We ran HSE on tetragonal Ta4WRe [P4/mmm] and found that its V/N is 17 Å³ per atom.
When SrMg3O4 [Cmmm] is calculated with BEEF-vdW, the V/N is 12 Å³ per atom.
We ran HSE on tetragonal Ca2AuPd [P4/mmm] and found that its V/N is 23 Å³ per atom.
We ran r²SCAN on rhombohedral V3Mo2 [R-3m] (ε_[0001] = -2.25%, uniaxial) and found that its V/N is 14 Å³ per atom.
We ran GGA-PBEsol on trigonal In2AlN2As [P3m1] and found that its V/N is 17 Å³ per atom.
We ran r2SCAN+rVV10 on rhombohedral LaFeO3 [R-3c] (-3% uniaxial strain along [0001]) and found that its V/N is 12 Å³ per atom. Measurements on unstrained LaFeO3 (Pnma) find a volume of 12.14 Å³/atom (275 K, diffraction).
We ran HSE on tetragonal ScHfZn4 [P4/mmm] and found that its V/N is 17 Å³ per atom.
When monoclinic CaZrGeO5 [C2/c] (+1.6% (001) biaxial strain) is calculated with r²SCAN, the V/N is 14 Å³ per atom.
We ran GGA-PBEsol on Ag2SnH6 [P-3m1] and found that its V/N is 13 Å³ per atom.
When RuPt2 [Cmcm] is calculated with MACE-MPA-0 (machine-learned potential), the V/N is 15 Å³ per atom.
We ran PET-MAD-S 1.6 (machine-learned potential) on MgP [P-6m2] and found that its V/N is 19 Å³ per atom.
When hexagonal Ba3B2Ti3O12 [P-62m] is calculated with SevenNet-0 (machine-learned potential), the V/N is 13 Å³ per atom. In experiments on Ba3B2Ti3O12 (P-62m), the volume is 13.03 Å³/atom (diffraction).
When cubic Cr3Ge [Pm-3m] is calculated with HSE, the V/N is 12 Å³ per atom.
When triclinic BiPS [P1] is calculated with r2SCAN+D3(BJ) (remark: doubtful: the cells may differ in a second way, such as a distortion that only some of them made, so their differences needn't come from the stated change), the V/N is 25 Å³ per atom.
We ran HSE on monoclinic K6Hg3O [C2/m] and found that its V/N is 39 Å³ per atom.
When tetragonal V3Mo2Rh [P4/mmm] is calculated with rev-vdW-DF2, the V/N is 14 Å³ per atom.